Task: estimate the DFT (PBEsol) result for orthorhombic PdNiCuSn [Pmmm].
Answer: volume 14.0 Å³ per atom

Q: What does DFT-LDA give for ReRu2Sb [I4/mmm]?
A: The volume is 15.1 Å³ per atom.

Task: estimate the rVV10 result for orthorhombic C₂H₆Br₅SeTa [Cmc2₁] (+0.8% (100) biaxial strain).
Answer: volume 19.8 Å³ per atom

Task: estimate the DFT (r2SCAN) result for rhombohedral Ba₃NiO₄ [R3̄c] (uniaxial strain ε = -1% along [0001]).
Answer: volume 18.3 Å³ per atom

Task: estimate the DFT (r2SCAN) result for tetragonal TiPt₅P [P4/mmm] (+2% (001) biaxial strain).
Answer: volume 15.5 Å³ per atom

Q: What does DFT (PBEsol) give for Co2Al5 [P63/mmc] (+0.8% biaxial strain in the (11-20) plane)?
A: The volume is 13.6 Å³ per atom.
When unstrained Co2Al5 (P63/mmc) is measured, the volume is 13.67 Å³/atom (diffraction).

Q: What does DFT (r2SCAN) give for rhombohedral PbZrO₃ (lead(II) zirconate) [R3̄] (uniaxial strain ε = +1% along [0001])?
A: The volume is 17.4 Å³ per atom.
In the lab, unstrained PbZrO3 (Pbam) shows a volume of 14.25 Å³/atom (300 K, diffraction).

Task: estimate the PET-OMat-S+D3(BJ) (machine-learned potential) result for triclinic C₁₄H₁₄N₄O₆ [P1̄] (at 4.5 GPa).
Answer: volume 7.6 Å³ per atom
As measured, C14H14N4O6 (P-1) at ambient pressure has a volume of 8.87 Å³/atom (100 K, diffraction).